{"compound": "trigonal SiC", "space_group": "P3m1", "measured": "SiC (moissanite, P63mc): density 3.22 g/cm³ (synthetic)", "method": "rVV10", "unit cell dimension a [Å]": 2.818, "c-axis lattice parameter [Å]": 10.18, "ρ [g/cm3]": 2.852, "⟨dNN⟩ [Å]": 1.804, "shortest Si–X distance (X any atom) [Å]": 1.776}
{"compound": "HfPtS2Se2", "space_group": "Pm", "system": "-2% uniaxial strain along [010]", "method": "PBE+D3(BJ)", "unit cell dimension a [Å]": 5.832, "unit-cell edge length b [Å]": 3.576, "c-axis lattice parameter [Å]": 5.975, "ρ [g/cm3]": 7.936, "⟨dNN⟩ [Å]": 2.471, "shortest Hf–neighbor distance in the first coordination shell [Å]": 2.479}
{"compound": "monoclinic Ti2MoFe", "space_group": "P2/m", "system": "-2% [001] uniaxial strain", "method": "PBE", "unit cell dimension a [Å]": 2.790, "unit-cell edge length b [Å]": 4.156, "c-axis lattice parameter [Å]": 5.038, "ρ [g/cm3]": 7.110, "⟨dNN⟩ [Å]": 2.565, "shortest Mo–neighbor distance in the first coordination shell [Å]": 2.603}
{"compound": "K2Se3", "space_group": "Cmc21", "system": "-2% biaxial strain in the (010) plane", "measured": "K2Se3 (Cmc21): a = 7.692, b = 10.408, c = 7.717 Å (diffraction, on the paper's own axes); unstrained K2Se3 (Cmc21): density 3.31 g/cm³ (directly measured, not X-ray density)", "method": "LDA", "unit cell dimension a [Å]": 7.228, "unit-cell edge length b [Å]": 10.39, "c-axis lattice parameter [Å]": 7.126, "ρ [g/cm3]": 3.911, "⟨dNN⟩ [Å]": 2.736, "shortest K–neighbor distance in the first coordination shell [Å]": 3.188}